YCuTe2 (C2/m) was studied in DFT-HSE06, where its calculated min. direct gap equals 1.14 eV and its bandgap calculated with spin–orbit coupling (SOC) equals 0.77 eV. In experiments on YCuTe2 (low-temperature trigonal, P-3m1), the band gap is 0.6 eV (ceramic). Within DFT-HSE06, Ca4Al2Si2O11 (C2) is found to have a calculated min. direct gap of 6.57 eV.